{"compound": "hexagonal zirconium platinum germanide (ZrPtGe)", "space_group": "P6̄2m", "method": "PBEsol", "volume per atom [A^3/atom]": 17, "measured": "ZrPtGe (Pnma): volume = 16.91 Å³/atom (295 K, diffraction)"}